- Sr2ScRuO6 (R-3): SevenNet-l3i5 (machine-learned potential) volume 13 Å³/atom
- InAl2N3 (Cm): PET-MAD-S 1.6 (machine-learned potential) volume 12 Å³/atom
- SnSi2S6 (C2): PBE+D3 volume 24 Å³/atom
- In2Al2P3As (Cmm2): PBE+D3(BJ)-ATM volume 23 Å³/atom
- CuPt (P4/mmm): MACE-MPA-0 (machine-learned potential) volume 14 Å³/atom
- scheelite HfGeO4: GGA-PBE volume 11 Å³/atom [experiment: volume 10.34 Å³/atom (diffraction)]
- WAl2 (Cmmm): DFT-LDA volume 15 Å³/atom
- Cd2ZnS3 (C2): PET-MAD-S 1.6+D3(BJ) (machine-learned potential) volume 23 Å³/atom